Simulation summary

We ran GGA-PBEsol on HfVB$_2$ (P4/mmm) and found that its volume is 11.6 Å³ per atom.
When Ag (Fm-3m) is calculated with GGA-PBE, the volume is 17.8 Å³ per atom. In experiments on it, the volume is 17.06 Å³/atom (diffraction).